Computed values

Q: What does DFT (PBEsol) give for AuCdIn₈ [C222, #21]?
A: The V/N is 25.1 Å^3/atom.

Q: What does MS2 give for an isolated sheet of GeSb₂Te₄ (remark: doubtful)?
A: The electron affinity is 4.68 eV.

Task: estimate the PET-MAD-S 1.6 (machine-learned potential) result for MgC₂ [I4/mmm, #139].
Answer: V/N 12.4 Å^3/atom

Q: What does rev-vdW-DF2 give for 1T-SnSe2 [P-3m1]?
A: The a is 3.865 Å, the cell length c is 6.094 Å, the mass per unit volume is 5.826 g/cm^3 and the nearest-neighbor distance averaged over all atoms is 2.746 Å.
When it is measured, a = 3.807, c = 6.128 Å (diffraction) and the density is 6.01 g/cm³ (trigonal).

Task: estimate the MACE-MPA-0 (machine-learned potential) result for Y2ScInN4 [P2/m].
Answer: V/N 13.4 Å^3/atom

Task: estimate the DFT (PBEsol) result for Mg₃ZnS₄ [Pm-3m, #221].
Answer: bulk modulus B0 83 GPa

Q: What does DFT (PBE) give for Al₃O₄ [Imma, #74] (at 6 GPa)?
A: The a is 5.500 Å, the b lattice parameter is 6.033 Å, the cell length c is 8.037 Å, the mass per unit volume is 3.610 g/cm^3, the nearest-neighbor distance averaged over all atoms is 1.908 Å and the minimum distance from Al to its nearest neighbors is 1.876 Å.

Q: What does DFT (PBE) give for fcc Rh?
A: The mass per unit volume is 12.17 g/cm^3, the nearest-neighbor distance averaged over all atoms is 2.708 Å, the a is 3.829 Å and the mean Rh-site bond distance (CN = 12) is 2.708 Å.
Measurements on Rh (Fm-3m) find a density of 12.41 g/cm³ (ccp, 293 K) and a = 3.8 Å (cubic close packed, electrolytically deposited).

Task: estimate the DFT (PBEsol) result for rock-salt YAs [Fm-3m, #225] (using the ErAs cell parameters).
Answer: density of states within about 0.2 eV of the Fermi energy 0.118 states/eV per atom

Task: estimate the DFT-LDA result for Ga₂AlP₂As [P3m1, #156].
Answer: orientationally averaged effective hole mass (harmonic average) 0.192 m₀

Q: What does DFT (PBEsol) give for Tl [P63/mmc]?
A: The bulk modulus B0 is 36 GPa.
Experiment gives Tl (P63/mmc) a bulk modulus of 35.9 GPa (298 K, isothermal).

Task: estimate the DFT (PBE) result for Sc₆InSnC₂ [Fm-3m, #225].
Answer: a 9.072 Å, mass per unit volume 4.691 g/cm^3, nearest-neighbor distance averaged over all atoms 2.456 Å, minimum distance from Sc to its nearest neighbors 2.268 Å and maximum first-shell bond length around scandium 2.268 Å

Task: estimate the DFT (PBE) result for face-centered cubic Pd.
Answer: second-order elastic constant C44 63.61 GPa, νH 0.383, longitudinal wave speed cL in a polycrystal 4.441 km s⁻¹, speed of sound (shear waves, polycrystal) 1.932 km s⁻¹ and Debye temperature from elastic constants 261.7 K
When Pd (Fm-3m) is measured, the C44 is 72 GPa (cubic, single crystal, 298 K, adiabatic), the Poisson's ratio is 0.39 (fcc, 298 K, annealed), the longitudinal speed of sound is 4.372 km/s (polycrystal, 293 K), the transverse speed of sound is 1900 m/s (fcc) and the Debye temperature is 274 K (low-temperature value).

Task: estimate the MACE-MPA-0 (machine-learned potential) result for zinc-blende HgTe (uniaxially strained by +1.6% along [110]).
Answer: V/N 37.3 Å^3/atom
In the lab, unstrained HgTe (F-43m) shows a volume of 33.85 Å³/atom (diffraction).

Q: What does DFT (PBE) give for a sheet of WPI (+1.5% biaxial strain in its plane) (remark: doubtful)?
A: The work function φ is 3.20 eV.

Task: estimate the r2SCAN+D3(BJ) result for MgCdSn₂O₄ [Pm, #6] (at 12 GPa).
Answer: calculated band gap 0.41 eV

Q: What does DFT (PBEsol) give for an isolated sheet of GaS?
A: The electron affinity is 3.66 eV.

Q: What does EAM (force field) give for W₂AuAl₅ [P4/mmm, #123] (at 15 GPa)?
A: The V/N is 15.5 Å^3/atom.

Q: What does PBE+D3(BJ) give for H4MgZnO4 [C2/m] (+1.5% uniaxial strain along [010], other dimensions held)?
A: The nearest-neighbor distance averaged over all atoms is 1.199 Å, the minimum distance from Zn to its nearest neighbors is 2.135 Å and the maximum first-shell bond length around zinc is 2.150 Å.

Task: estimate the PBE+D3(BJ) result for a sheet of Sn2Se3Te (on the lattice of Pt2Se3Te).
Answer: density of states within about 0.2 eV of the Fermi energy 0.229 states/eV per atom

Task: estimate the optB88-vdW result for WMoSe₂Te₂ [P3m1, #156] (biaxially strained by +1% in the (0001) plane).
Answer: V/N 24.8 Å^3/atom

Task: estimate the DFT (PBE) result for LuNaSSe [I4₁md, #109] (uniaxially strained by +0.5% along [110]).
Answer: V/N 23.1 Å^3/atom

Task: estimate the r2SCAN meta-GGA result for MgVAsO6 [Cm] (at 3 GPa).
Answer: V/N 10.6 Å^3/atom

Task: estimate the DFT (PBEsol) result for HfZr₃O₈ [Pmm2, #25].
Answer: effective mass of electrons 0.79 m₀